{"compound": "Heusler Co2TiAl", "space_group": "Fm-3m", "experiment": "saturation moment per atom 0.175 μB (L2_1)", "method": "AM05", "net magnetic moment μ [μB/atom]": 0.22}
{"compound": "CsCl-type ZrCo", "method": "vdW-DF2", "remark": "in its own antiferromagnetic order", "net magnetic moment μ [μB/atom]": 0.00}
{"compound": "Cs2CuCl4", "space_group": "Pnma, No. 62", "experiment": "Cs2CuCl4 (tetragonal layered, I4/mmm): saturation moment per atom 0.1557 μB (in the basal plane, 2 K, SQUID magnetization)", "method": "HSEsol", "net magnetic moment μ [μB/atom]": 0.14}
{"compound": "MnSiO3 clinopyroxene", "method": "r²SCAN", "remark": "in its own antiferromagnetic order", "net magnetic moment μ [μB/atom]": 0.00}